{"compound": "ScIrSi₃ (scandium iridium silicide)", "space_group": "I4mm, #107", "method": "GGA-PBEsol", "average volume per atom [Å³/atom]": 16.1}
{"compound": "LiGeTaO5", "space_group": "C2/c", "system": "+2.4% uniaxial strain along [010]", "method": "GGA-PBEsol", "average volume per atom [Å³/atom]": 12.8, "measured": "unstrained LiGeTaO5 (C2/c): volume = 12.53 Å³/atom (293 K, diffraction)"}
{"compound": "CdHg₃S₂Te₂", "space_group": "Cmm2, #35", "method": "Stillinger-Weber (force field)", "average volume per atom [Å³/atom]": 29.1}
{"compound": "cuprite (copper(I) oxide)", "system": "+2.4% biaxial strain parallel to (110)", "method": "MACE-MPA-0 (machine-learned potential)", "average volume per atom [Å³/atom]": 13.2, "measured": "unstrained Cu2O (Pn-3m): volume = 12.96 Å³/atom (diffraction)"}
{"compound": "Ga₂AsSb", "space_group": "P3m1, #156", "method": "PET-OMat-S+D3(BJ) (machine-learned potential)", "average volume per atom [Å³/atom]": 25.9}
{"compound": "Ag-Au-Sn compound AgAuSn₈", "space_group": "C222, #21", "method": "SevenNet-0 (machine-learned potential)", "remark": "doubtful: it relaxed to a cell whose proportions differ from the given one's by over 8%", "average volume per atom [Å³/atom]": 26.7}
{"compound": "IrCo₃GeSi₃", "space_group": "R3, #146", "system": "under 4.5 GPa", "method": "GGA-PBEsol", "average volume per atom [Å³/atom]": 11.4}
{"compound": "Ta₃CN₂", "space_group": "Amm2, #38", "method": "GGA-PBEsol", "average volume per atom [Å³/atom]": 11.5}